First-principles data

| Crystal | Symmetry | System | Theory | Remark | Result | expt. |
|---|---|---|---|---|---|---|
| monoclinic LuMg$_2$O$_2$P$_2$Y | P2/m, no. 10 | - | r²SCAN | - | volume 17.3 Å³/atom | - |
| rhombohedral Ni$_3$RuSi$_5$V$_3$ | R3m, no. 160 | - | BEEF-vdW | - | density of states within about 0.4 eV of the Fermi level 0.638 states/eV per atom; spin polarisation near the Fermi level -2.01 %; largest spin moment on one atom 0.399 μB | - |
| trigonal PbSb$_2$Si | P3m1, no. 156 | - | DFT-LDA | - | calculated band gap 0.00 eV | - |
| monoclinic Co$_7$V$_3$ | C2/m, no. 12 | biaxial ε$_∥$ = -1%, (100) plane | SCAN+rVV10 | - | density of states within about 0.2 eV of the Fermi level 0.817 states/eV per atom | - |
| monoclinic S$_4$SrY$_2$ | P2/m, no. 10 | - | HSE | - | formation energy -2.33 eV/atom | - |
| hexagonal CHfTi$_2$ | P6$_3$/mmc, no. 194 | - | HSE | - | elastic constant C33 247.7 GPa; elastic constant C44 62.24 GPa; Poisson's ratio (Hill average) 0.278; longitudinal speed of sound in a polycrystal 5.609 km/s; transverse speed of sound in a polycrystal 3.113 km/s; elastic Debye temperature 416.3 K | - |
| orthorhombic CN$_4$Si$_2$ | Aea2, no. 41 | - | HSE | - | longest distance from N to its first shell of neighbours 1.729 Å | - |
| rhombohedral C$_3$NTi$_2$V$_2$ | R-3m, no. 166 | - | r2SCAN+rVV10 | - | formation energy -1.09 eV/atom | - |
| Mn2SeTe | Pmmn | - | r²SCAN | not the ground state | longest distance from Mn to its first shell of neighbours 2.962 Å | - |
| cubic Ba$_3$O$_5$Sn | P-43m, no. 215 | - | MS2 | - | calculated smallest direct gap 1.517 eV | - |
| cubic GaS$_8$Sn$_4$ | F-43m, no. 216 | - | GGA-PBEsol | - | bulk modulus 47 GPa | - |
| tetragonal BiOS | I4/mmm, no. 139 | - | HLE17 | - | calculated smallest direct gap 1.640 eV | - |
| Fe2AuPdNi4 | P4/mmm | - | DFT-LDA | - | calculated band gap 0.00 eV | - |
| tetragonal CdMgS$_2$ | P4/mmm, no. 123 | at 12 GPa | HSE | - | volume 17.0 Å³/atom | - |
| triclinic C$_{10}$H$_6$Te$_2$ | P-1, no. 2 | - | HSE06+D3 | - | calculated band gap 2.80 eV | - |
| rhombohedral AlInS$_3$ | R3c, no. 161 | - | WC | - | formation energy -0.83 eV/atom | - |
| tetragonal CoMnS$_2$ | P-4m2, no. 115 | - | rev-vdW-DF2 | - | reflectance at 589 nm 50.44 %; refractive index at 589 nm 3.172; extinction coefficient at 589 nm 2.863; refractive index at 193 nm 1.773; extinction coefficient at 193 nm 1.788 | - |
| orthorhombic I$_3$Sc | Cmcm, no. 63 | - | HSE06+D3 | - | volume 40.3 Å³/atom | - |
| Ca2CdCuO4 | Cmmm | - | SevenNet-l3i5 (machine-learned potential) | - | shear modulus (Hill average) 40.81 GPa; Young's modulus (Hill average) 108.5 GPa; Poisson's ratio (Hill average) 0.330; longitudinal speed of sound in a polycrystal 5.689 km/s; transverse speed of sound in a polycrystal 2.868 km/s; elastic Debye temperature 403.2 K | - |
| Ga2Te2ClBr | Cm | on the lattice of Al2Te2ClBr | HSE06+D3 | - | mean electron effective mass 0.36 m_e | - |
| monoclinic Ge$_2$Sc | C2/m, no. 12 | - | GGA-PBEsol | - | density of states within about 0.2 eV of the Fermi level 0.335 states/eV per atom | - |
| NiGe2 | I4/mmm | - | vdW-DF-cx | - | density of states within about 0.2 eV of the Fermi level 0.611 states/eV per atom; mean Fermi velocity 5.236 10⁵ m/s | - |
| rhombohedral LiS$_2$Tb | R-3m, no. 166 | - | GGA-PBEsol | - | volume 19.7 Å³/atom | - |
| ZnSnCl6 | P312 | - | MACE-MPA-0 (machine-learned potential) | - | elastic constant C44 9.46 GPa; Poisson's ratio (Hill average) 0.327; longitudinal speed of sound in a polycrystal 3.663 km/s; transverse speed of sound in a polycrystal 1.859 km/s; elastic Debye temperature 215.3 K | - |
| monoclinic F$_6$NNbO$_2$ | C2/m, no. 12 | - | DD-RSH-CAM | - | calculated band gap 10.17 eV | - |
| monoclinic C$_{10}$H$_8$N$_6$ | P2$_1$, no. 4 | - | HSE06+D3 | - | shortest distance from H to its first shell of neighbours 1.075 Å; longest distance from H to its first shell of neighbours 1.083 Å | - |
| monoclinic Bi$_4$O$_8$PbSr | Cm, no. 8 | - | TASK | doubtful | hole mass (harmonic mean over directions) 3.740 m_e | - |
| tetragonal Ga$_4$ScV$_2$ | I4/mmm, no. 139 | at 8 GPa | GGA-PBEsol | - | lattice constant a 6.305 Å; lattice constant c 5.028 Å; density 7.074 g/cm³; mean distance to the nearest neighbour 2.536 Å; mean distance from the V site to its 10 nearest neighbours 2.582 Å | Ga4ScV2 (I4/mmm) at ambient pressure: a = 6.432, c = 5.216 Å (experimental value quoted from Grin et al.) |
| monoclinic C$_4$H$_{10}$F$_4$SnS$_2$ | P2$_1$/c, no. 14 | - | r2SCAN+rVV10+SOC | - | mean electron effective mass 2.52 m_e | - |
| trigonal Br$_7$Nb$_3$Te | P3m1, no. 156 | - | r2SCAN+D3(BJ) | - | calculated band gap 0.87 eV | - |
| hexagonal In$_3$Mn$_2$Y$_3$ | P-62m, no. 189 | - | SevenNet-l3i5 (machine-learned potential) | doubtful: it relaxed to a cell whose proportions differ from the given one's by over 8%; without LO-TO splitting | highest zone-center phonon frequency 175 cm-1 | - |
| rhombohedral Pd$_3$Rh$_2$ | R-3m, no. 166 | - | r²SCAN | - | volume 14.5 Å³/atom | - |